LiZr2(PO4)3 (P21/c): calculated and measured properties

Volume
- experiment: 13.55 Å³/atom (diffraction)
- calculated, r²SCAN+rVV10: 13.53 Å³/atom
- calculated, r2SCAN: 13.71 Å³/atom